* hexagonal HfSe(11$\bar{2}$0) surface (P$\bar{6}$m2, hexagonal), 5.2 Å thick film: SevenNet-l3i5 (machine-learned potential) γ$_{surf}$ 0.96 J/m²
* Ba4ZrSn3P4Cl4, sheet: DFT (PBE) (remark: doubtful) work function φ 3.49 eV
* orthorhombic InAl$_{2}$PAs$_{2}$(100) surface (Imm2, orthorhombic), 8.2 Å thick film: HSE06 hybrid DFT VBM depth below vacuum 5.76 eV
* BaSi (Cmcm), (001) surface, 4.1 Å film: PBE+D3(BJ) work function φ 2.19 eV
* monoclinic Al$_{4}$PSbAs$_{2}$ (Pm, monoclinic): PBE+D3(BJ) V/N 23.6 Å³/atom
* HfO2 (Pca21), (100) surface, 7.8 Å film: r2SCAN meta-GGA (remark: doubtful: the cells may differ in a second way, such as a distortion that only some of them made, so their differences needn't come from the stated change) computed band gap 4.54 eV; vs experiment: bulk HfO2 (phase not stated): band gap = 5.68 eV
* wurtzite AlAs (P6$_{3}$mc, hexagonal), tellurium atom occupying an arsenic lattice site, 1 of 24 replaced: r2SCAN meta-GGA lattice parameter a 4.036 Å, c 6.564 Å, average distance from the dopant site to its 4 nearest neighbors 2.694 Å, relative change in mean atomic volume 1.185 %
* face-centered cubic Pb: DFT (PBEsol) lattice parameter a 4.924 Å, volumetric mass density 11.53 g/cm3, mean NN distance 3.482 Å, mean interatomic distance between lead and its 12 nearest neighbouring atoms 3.482 Å; vs experiment: a = 4.949 Å (293 K), density = 11.34 g/cm³ (at STP)
* orthorhombic ordered Sn$_{0.5}$Ge$_{0.5}$O$_{2}$ (P2$_{1}$2$_{1}$2, orthorhombic): DFT (PBEsol) computed band gap 0.97 eV
* monoclinic ordered In$_{0.25}$Al$_{0.75}$As(010) surface (Cm, monoclinic), 6.1 Å thick film: DFT (PBEsol) VBM depth below vacuum 5.28 eV
* CsCl-type AuZn, neutral zinc-on-gold antisite, 32 atoms per supercell: WC DOS within ~0.4 eV of E$_{F}$ 0.235 states/eV per atom
* Si2GeSn (P3m1), neutral Sn-on-Si antisite (next to 3 Ge and 1 Si), 32-atom cell, from the pure elements: DFT-LDA formation energy E$_{f}$ 0.09 eV
* rhombohedral TiMoS$_{4}$ (R3m, rhombohedral): DFT-LDA DOS within ~0.4 eV of E$_{F}$ 0.295 states/eV per atom
* Si2CGe (P3m1), neutral C-on-Ge antisite (site 1 of 2), 32-atom cell: DFT (PBEsol) avg. 1NN radial relaxation around the defect (+ outward, − inward) -0.379 Å, largest atomic shift in the host crystal 0.955 Å
* rhombohedral ordered AlTe$_{0.5}$Se$_{0.5}$ (R3m, rhombohedral), sheet, 2L: PBE+D3(BJ) mean NN distance 2.550 Å, z$_{max}$ − z$_{min}$ of the atomic positions 13.36 Å, average layer spacing d$_{avg}$ 8.338 Å
* orthorhombic Ti$_{2}$N$_{2}$ClBr (Pmm2, orthorhombic): PBE+D3(BJ) lowest optical-branch frequency at the BZ center (negative for an imaginary mode) 78.35 1/cm
* zircon-type LuVO4 (I41/amd), (110) surface, 5.0 Å film: DFT (PBE) γ$_{surf}$ 0.70 J/m²
* monoclinic Al$_{2}$GeSiO$_{7}$(010) surface (Cm, monoclinic), 7.8 Å thick film: DFT (PBEsol) mean NN distance 1.722 Å, distance between the top and bottom atomic planes of the slab 6.900 Å, minimum nearest-neighbour distance 1.599 Å
* monoclinic CoCu$_{4}$(100) surface (C2/m, monoclinic), 3.7 Å thick film: MEAM (force field) γ$_{surf}$ 1.45 J/m²
* monoclinic Bi$_{5}$SbTe$_{9}$ (Cm, monoclinic), neutral tellurium vacancy (site 2 of 6), 30 atoms per supercell: HSE06@PBE computed widest band gap in the vicinity of the Fermi level 0.470 eV, computed electronic gap between occupied and empty levels 0.470 eV
* orthorhombic Si$_{2}$P$_{2}$S (Cmc2$_{1}$, orthorhombic), neutral silicon vacancy, 30-site supercell, all Δμ = 0 relative to the elemental phases: DFT (PBEsol) formation energy E$_{f}$ 2.97 eV
* rock-salt SnTe (Fm$\bar{3}$m, cubic), neutral interstitial copper atom, supercell size: 32 atoms, chemical potential limit: Sn-rich: LAK (remark: doubtful: it includes the strain energy of another functional's geometry) formation energy E$_{f}$ 1.58 eV
* tetragonal Ca$_{2}$CuO$_{2}$Cl$_{2}$ (I4/mmm, tetragonal): DFT (PBEsol) V/N 15.6 Å³/atom; vs experiment: volume = 15.99 Å³/atom (diffraction)
* C14 HfOs$_{2}$(10$\bar{1}$0) surface, 9.0 Å thick film: DFT (PBE) work function φ 4.15 eV